NbBi [I$\bar{4}$] was studied in DFT (r2SCAN), where its magnetization M equals 0.00 μ_B/atom.
Within a learned potential, on slabs that it relaxed and DFT didn't, Rb$_{5}$NaAl$_{3}$O$_{3}$(BO$_{3}$)$_{3}$ [P$\bar{6}$] is found to have a weighted surface energy ⟨γ⟩ from the Wulff construction (slabs optimised with an ML potential, not with DFT) of 0.44 J/m2, a fractional contribution of the dominant facet family to the Wulff surface area, using MLFF-relaxed rather than DFT-relaxed slabs of 77 %, a flatness of the equilibrium crystal shape from slabs relaxed with a machine-learning potential rather than DFT of 1, an equilibrium morphology elongation (slabs optimised with an ML potential, not with DFT) of 2.42 and a sphericity Ψ of the Wulff construction from slabs optimized with a machine-learned interatomic potential and not with DFT of 0.83.
In$_{2}$SnBi [P4mm] was studied in r2SCAN+rVV10, where its volume equals 27.7 Å3/atom.
Within DFT-PBEsol, ZrPd$_{3}$ [Pm$\bar{3}$m] is found to have a formation energy from the elements of -0.84 eV/atom. Experiment gives ZrPd3 (P63/mmc) a formation enthalpy of -338 kJ/mol.
Y$_{5}$W$_{4}$Mo$_{2}$O$_{26}$ [P$\bar{1}$] was studied in r2SCAN+U, where its bulk modulus equals 73 GPa.
Within DFT (r2SCAN), the (001) surface of NiIr$_{2}$Zn$_{2}$Ge$_{2}$ [P4/mmm] (slab: large) is found to have an energy of hydrogen adsorption with the regularized-restored SCAN (r²SCAN) functional of -0.63 eV, a r2SCAN-calculated adsorption energy E$_{ads}$ for CO of -0.76 eV and a r2SCAN adsorption energy of H relative to that of CO of 0.13 eV.
Within mBJ, Pb$_{2}$CdS$_{3}$ [P3m1] is found to have a theoretical E$_{g}$^dir − E$_{g}$ (mBJ) of 0.19 eV.
Within r2SCAN+rVV10, Cu$_{2}$HfI$_{6}$ [P2$_{1}$/c] is found to have a bulk modulus of 15 GPa.
Within DFT (r2SCAN), a neutral Fe vacancy in Tc5FeRh2 [Amm2] (Fe-rich) is found to have a ΔE$_{f}$ of 2.25 eV.
Within hybrid DFT (HSE06), Li$_{2}$Tl$_{3}$AgIn$_{6}$Se$_{12}$ [C2/m] is found to have a theoretical electronic band gap of 0.78 eV.
Ca2LaMg2Ge2O8(AsO4) [I41/acd] was studied in DFT (r2SCAN), where its volume equals 12.2 Å3/atom.
Rb$_{3}$Mg$_{2}$ICl$_{6}$ [I4/mmm] was studied in hybrid DFT (HSE06), where its theoretical electronic band gap equals 4.95 eV.
Within learned potential, on a structure that it relaxed and DFT didn't, the (010) surface of K$_{2}$PdTl$_{2}$ [Cmce] (slab: large) is found to have a MLIP adsorption energy of H (MLIP-relaxed structure, no DFT relaxation) of 0.31 eV, a CO adsorption energy from a machine learning potential (structure relaxed with that potential, not DFT) of -0.09 eV and an adsorption energy difference (H minus CO) from a machine-learning interatomic potential at its own optimized geometry without DFT reoptimization of 0.41 eV.
Within the study of a defect in HSE06 (with r2SCAN+rVV10's lattice and size correction), a Sb$_\text{Te}$ center in wurtzite MgTe [P6$_{3}$mc] is found to have a HSE06 donor ionization energy of 2.59 eV, a HSE06 defect acceptor level above the VBM of 1.10 eV and a min(E$_{T}$ − E$_{V}$, E$_{C}$ − E$_{T}$) for the deepest defect level in HSE06 of 1.10 eV.
LiRhTe2 [R-3m] was studied in DFT (r2SCAN), where its bulk modulus equals 46 GPa.
Within r2SCANh, Ca$_{3}$Ag$_{8}$PtV$_{16}$O$_{48}$ [P4] is found to have a magnetization M of 0.00 μ_B/atom.
Within DFT (r2SCAN), Ca$_{3}$Hf$_{7}$C$_{7}$O$_{3}$ [P4/mmm] is found to have a formation energy from the elements of -1.67 eV/atom.
Ca$_{3}$In$_{2}$N$_{3}$ [I4/mmm] was studied in DFT (r2SCAN), where its ρ equals 4.61 g/cc, its atomization energy per atom equals 3.82 eV/atom and its DOS(E$_{F}$) equals 0.24 per eV per atom.
Within r2SCANh, KInTe$_{2}$ [I4/mcm] is found to have a theoretical minimum vertical gap between the valence and conduction bands of 2.12 eV, a theoretical electronic band gap E$_{g}$ with SOC included of 1.73 eV, a ρ of 4.84 g/cc and a signed distance to the hull of all other phases (positive above) of -76 meV per atom.
Within r2SCAN+U, YCu$_{3}$O$_{6}$ [I4$_{1}$/a] is found to have a bulk modulus of 120 GPa.
Within hybrid DFT (HSE06), Ta$_{4}$Co$_{5}$Sb$_{5}$ [I$\bar{4}$] is found to have a theoretical electronic band gap of 1.52 eV.
W7Zn [Cmme] was studied in DFT (r2SCAN), where its ρ equals 17.86 g/cc, its signed distance to the hull of all other phases (positive above) equals 42 meV per atom, its atomization energy per atom equals 7.11 eV/atom and its DOS(E$_{F}$) equals 0.36 per eV per atom.
TmAg3Cl6 [R-3] was studied in DFT (r2SCAN), where its ρ equals 4.73 g/cc and its signed distance to the hull of all other phases (positive above) equals 11 meV per atom.
Within r2SCAN+rVV10, Cd$_{2}$Sb$_{2}$AsI [C2/c] is found to have a ρ of 6.08 g/cc, a signed distance to the hull of all other phases (positive above) of 9 meV per atom and an atomization energy per atom of 2.37 eV/atom.